{"compound": "intermetallic Ta8Nb2Pd", "space_group": "C2/m, #12", "system": "+1.6% [010] uniaxial strain", "method": "PBEsol", "DOS within ~0.4 eV of E_F [states/eV per atom]": 0.958, "strain energy [meV/atom]": 2.322, "σ_uniaxial (tensile > 0) [GPa]": 2.649}
{"compound": "intermetallic RhBi2", "space_group": "C2/m, #12", "method": "PBEsol", "average volume per atom [Å3/atom]": 24.4, "observed": "RhBi2 (P21/c): volume = 24.14 Å³/atom (diffraction)"}
{"compound": "strontium tantalum oxide (SrTaO2)", "space_group": "C2/m, #12", "method": "vdW-DF-C09", "average volume per atom [Å3/atom]": 13.1}
{"compound": "C6H12Cl2HgN4O3", "space_group": "P-1, #2", "method": "r²SCAN+D3(BJ)", "remark": "doubtful: the cell isn't fully relaxed", "average volume per atom [Å3/atom]": 10.4, "observed": "volume = 10.76 Å³/atom (294 K, diffraction)"}
{"compound": "manganese vanadium aluminum sulfide (Mn2V3AlS8)", "space_group": "R-3m, #166", "method": "PBEsol", "magnetic moment [μ_B/atom]": 0.28}
{"compound": "Pb2H2Cl4", "space_group": "P21/c, #14", "method": "HSE06", "computed E_g [eV]": 1.43}
{"compound": "indium nitride (InN)", "space_group": "R3m, #160", "method": "GFN1-xTB (tight binding)", "average volume per atom [Å3/atom]": 17.4, "observed": "InN (P63mc): volume = 15.39 Å³/atom (diffraction)"}
{"compound": "TaMo3S2Se4Te2", "space_group": "P3m1, #156", "method": "PBEsol", "DOS within ~0.4 eV of E_F [states/eV per atom]": 0.273}
{"compound": "ScNi2", "space_group": "Fd-3m", "system": "at 2.5 GPa", "method": "r²SCAN+rVV10", "average volume per atom [Å3/atom]": 13.1, "observed": "ScNi2 (Fd-3m) at ambient pressure: volume = 13.84 Å³/atom (diffraction)"}
{"compound": "Ti2TaV3C4", "space_group": "P-3m1", "method": "HSE06", "computed E_g [eV]": 0.00}
{"compound": "tin telluride (SnTe2)", "space_group": "Pa-3, #205", "system": "(111) in-plane biaxial strain of -3%", "method": "r²SCAN", "average volume per atom [Å3/atom]": 36.0}
{"compound": "yttrium scandium aluminum nitride (YSc2Al2N5)", "space_group": "C2/m, #12", "system": "+1% biaxial strain parallel to (001), zero out-of-plane strain", "method": "r²SCAN", "hole eff. mass (directional harmonic avg.) [mₑ]": 0.479, "strain energy [meV/atom]": 3.288, "average in-plane stress (σ_xx + σ_yy)/2 (tensile > 0) [GPa]": 5.035}
{"compound": "FeTeSe", "space_group": "P2/m, #10", "method": "PET-OMat-S (machine-learned potential)", "K_0 [GPa]": 107}
{"compound": "intermetallic Al4Ru5", "space_group": "I4/mmm, #139", "method": "r²SCAN", "volumetric mass density [g cm⁻³]": 7.899, "avg. NN distance r_NN [Å]": 2.653, "lattice parameter a [Å]": 2.751, "length of lattice vector c [Å]": 34.08, "avg. NN distance at the Al site (12 neighbors) [Å]": 2.778}
{"compound": "Hg2MgSeTe2", "space_group": "P3m1, #156", "method": "r²SCAN", "remark": "doubtful", "computed E_g [eV]": 0.23}
{"compound": "NTe", "space_group": "Cmcm", "system": "started as Cmcm", "method": "rev-vdW-DF2", "average volume per atom [Å3/atom]": 19.1}
{"compound": "BaCuTeO6", "space_group": "P312, #149", "method": "MACE-MPA-0 (machine-learned potential)", "K_0 [GPa]": 80}
{"compound": "BeHgMgS3", "space_group": "Imm2", "method": "rSCAN", "hole eff. mass (directional harmonic avg.) [mₑ]": 0.537}
{"compound": "FePb2C6N6", "space_group": "P-3, #147", "method": "rVV10", "effective mass of electrons [mₑ]": 1.56}
{"compound": "ruthenium cobalt lead oxide (RuCoPbO6)", "space_group": "P312, #149", "system": "-2.25% [0001] uniaxial strain", "method": "LDA", "DOS within ~0.2 eV of E_F [states/eV per atom]": 0.694, "largest local spin magnetic moment μ_spin [μB]": 0.001}
{"compound": "Y3Sb2Te", "space_group": "P-3m1, #164", "method": "PBEsol", "K_0 [GPa]": 65}
{"compound": "zirconium titanium nickel silicide (ZrTi2NiSi4)", "space_group": "Pm, #6", "system": "(001) in-plane biaxial strain of -2.4%", "method": "PBEsol", "average volume per atom [Å3/atom]": 15.0}
{"compound": "zirconium selenide (ZrSe3)", "space_group": "Cmcm, #63", "system": "(010) in-plane biaxial strain of -3%", "method": "MGGAC", "computed E_g [eV]": 0.41, "observed": "unstrained ZrSe3 (ZrSe3 type, P21/m): optical gap = 1.25 eV"}
{"compound": "barium iridium mercury nitride (Ba2IrHgN)", "space_group": "P4/mmm, #123", "method": "HISS", "DOS within ~0.2 eV of E_F [states/eV per atom]": 0.399}
{"compound": "Pb4H6Cl10Si4", "space_group": "P-1", "system": "-3.6% uniaxial strain along [100]", "method": "rVV10", "average volume per atom [Å3/atom]": 24.6}
{"compound": "NbNi7", "space_group": "Fm-3m", "method": "LDA (VWN)", "DOS within ~0.2 eV of E_F [states/eV per atom]": 1.333, "largest local spin magnetic moment μ_spin [μB]": 0.000}
{"compound": "intermetallic NiMn", "space_group": "P4/mmm, #123", "method": "PBEsol+DMFT", "largest persistent d-electron local moment in the paramagnet [μB]": 2.806, "largest equal-time local magnetic moment of any d shell [μB]": 3.173}
{"compound": "CdZn4S2Se3", "space_group": "Imm2, #44", "system": "(100) in-plane biaxial strain of -1%", "method": "HSE06", "first-shell Se bond distance (max.) [Å]": 2.615, "strain perpendicular to the (100) plane [%]": 0.798}
{"compound": "C5FeO5", "space_group": "C2/c, #15", "system": "at 0.5 gigapascals", "method": "DD-PBE0", "computed E_g [eV]": 6.70}
{"compound": "intermetallic Au2CuSn4", "space_group": "C2/m, #12", "system": "at 1.5 gigapascals", "method": "PBEsol", "average volume per atom [Å3/atom]": 21.6}
{"compound": "mercury bromide (HgBr3)", "space_group": "C2, #5", "method": "PBEsol", "avg. NN distance at the Hg site (4 neighbors) [Å]": 2.641}
{"compound": "calcium manganese iodide (Ca2MnI6)", "space_group": "P-31m, #162", "system": "at 1 gigapascals", "method": "r²SCAN+rVV10", "magnetic moment [μ_B/atom]": 0.56}